Calculated properties

Q: What does r2SCAN give for a two-dimensional (2D) nanosheet of BSb (under an in-plane biaxial strain of +3.6%)?
A: The ionization energy is 4.8 eV.

Experiment gives PbTiO3 (P4mm) a Debye temperature of 337 K (polycrystal, calorimetric, specific heat).
Q: What does MACE-MPA-0 (machine-learned potential) give for cubic PbTiO3 [Pm-3m] (started as Pm-3m)?
A: The Debye temperature from elastic constants is 476.2 K.

Q: What does PBEsol give for GaAsP2Se6 [P21] (+2% biaxial strain in the (100) plane)?
A: The a-axis length is 6.551 Å, the unit-cell parameter b is 7.572 Å, the c is 9.889 Å, the density is 4.608 g/cm³, the mean nearest-neighbor separation is 2.291 Å and the distance from selenium to the closest atom in its first coordination shell is 2.150 Å.

Task: estimate the MACE-MPA-0 (machine-learned potential) result for BeGeBi2 [R3m, no. 160].
Answer: average volume per atom 28 Å^3/atom